DFT results

We ran DFT (r2SCAN) on the ordered Ta0.25Nb0.75N(11-20) surface in P-6m2 (4.4 Å thick layer) and found that its work function is 4.1 eV.
We ran DFT-LDA on the ordered Hf0.5Ti0.5N(10-10) surface in P-3m1 (7.9 Å thick layer) and found that its work function is 4.3 eV.
When the CoAgAl2(110) surface in P4mm (9.0 Å thick layer) is calculated with DFT (PBEsol), the work function is 4.6 eV.
When the NbPS(001) surface in Immm (18.0 Å thick layer) is calculated with DFT (PBE), the work function is 5.1 eV.
When the CoWP(010) surface in Pnma (3.8 Å thick layer) is calculated with DFT-LDA, the work function is 4.7 eV.
When a two-dimensional structure of TaAsCl in R3m (thickness of 3 layers) is calculated with revPBE (remark: doubtful), the work function is 4.8 eV.
When the bcc tungsten(111) surface (21.1 Å thick layer) is calculated with r2SCAN+SOC, the work function is 4.3 eV. In the lab, it shows a work function of 4.6 eV ((111) face, clean substrate before CO adsorption).
When the (010) surface of CoNiGeSi in Pmc21 (11.5 Å film) is calculated with DFT (PBE), the work function is 4.4 eV.
We ran DFT-LDA on the (111) surface of Ir2P in Fm-3m (9.7 Å film) and found that its work function is 4.6 eV.
We ran DFT (PBEsol) on a (11-20)-oriented film of chromium diboride (≈7 Å thick, Cr → Mo substitution at the outermost Cr sites) and found that its work function is 5.2 eV.
We ran DFT (PBE) on the ZrMoP(10-10) surface in P-62m (17.9 Å thick layer) and found that its work function is 3.3 eV.
We ran DFT (PBE) on the CoCu2(100) surface in I4/mmm (4.9 Å thick layer) and found that its work function is 4.1 eV.
When a two-dimensional structure of manganese phosphorus trisulfide in C2/m (thickness of 2 layers) is calculated with optB88-vdW (remark: not the ground state), the work function is 5.4 eV. In the lab, MnPS3 (layered MPS3 structure, C2/m) shows a work function of 5.45 eV (few layers, 13 layers, (001) face, ARPES secondary electron cutoff).
We ran DFT (PBEsol) on the rutile-type ruthenium dioxide(100) surface (6.7 Å thick layer) and found that its work function is 5.7 eV. Experiment gives RuO2 (P42/mnm) a work function of 4.8 eV.
When the CsCl-type IrGa(110) surface in Pm-3m (10.8 Å thick layer) is calculated with DFT (PBE), the work function is 4.9 eV.
When the Sr-122(101) surface in I4/mmm (11.3 Å thick layer) is calculated with DFT (r2SCAN) (remark: doubtful), the work function is 4.5 eV.
When the (110) surface of Co in Fm-3m (8.7 Å film) is calculated with DFT (PBE), the work function is 4.5 eV. Experimentally, Co (fcc, Fm-3m) has a work function of 5 eV.
When a (001)-oriented film of lanthanum dicarbide (≈13-Å-thick layer) is calculated with DFT (r2SCAN), the work function is 3.9 eV.
We ran DFT-LDA on a two-dimensional structure of 1T-tantalum disulfide (thickness of 2 layers) and found that its work function is 5.2 eV. When TaS2 (P-3m1) is measured, the work function is 5.2 eV.
We ran RPBE on a (100)-oriented film of ordered W0.5Mo0.5Si2 (thickness ≈ 8 Å, indexed as {001} in the underlying tetragonal cell, Ge substituted for the outermost Si) and found that its work function is 4.3 eV.
We ran DFT (PBEsol) on the α-iron(001) surface (7.0 Å thick layer) and found that its work function is 4.0 eV. Experiment gives the (001) surface of Fe (Im-3m) a work function of 4.67 eV ((001) face).
When the B2 IrAl(110) surface (16.9 Å thick layer) is calculated with DFT (PBE), the work function is 5.0 eV.
We ran DFT (PBEsol) on the NaBi(110) surface in P4/mmm (4.8 Å thick layer) and found that its work function is 2.9 eV.
When the (001) surface of Mg2Zn in C2/m (7.1 Å film) is calculated with DFT (PBEsol), the work function is 3.8 eV.
When the Ti3HfCN3(11-20) surface in R3m (6.2 Å thick layer) is calculated with DFT (PBE), the work function is 3.4 eV.
We ran DFT (PBE) on the LaCu2(11-20) surface in P6/mmm (8.6 Å thick layer) and found that its work function is 3.0 eV.
When the ZnPtAs2(11-20) surface in R3m (8.0 Å thick layer) is calculated with DFT (PBEsol), the work function is 4.6 eV.
When the Pb3Se2Te(010) surface in C2/c (6.6 Å thick layer) is calculated with AM05, the work function is 4.3 eV.
We ran AM05 on the (110) surface of RuFe2Ni in P4/mmm (4.2 Å film) and found that its work function is 4.5 eV.
We ran DFT (r2SCAN) on the WIrO4(010) surface in Cmmm (6.7 Å thick layer) and found that its work function is 5.4 eV.
When the diruthenium phosphide(111) surface in Fm-3m (6.3 Å thick layer) is calculated with r2SCAN+rVV10, the work function is 4.7 eV.
We ran DFT (PBE) on the α-titanium(0001) surface (11.5 Å thick layer) and found that its work function is 4.5 eV. When it is measured, the work function is 4.45 eV (hcp, (0001) face).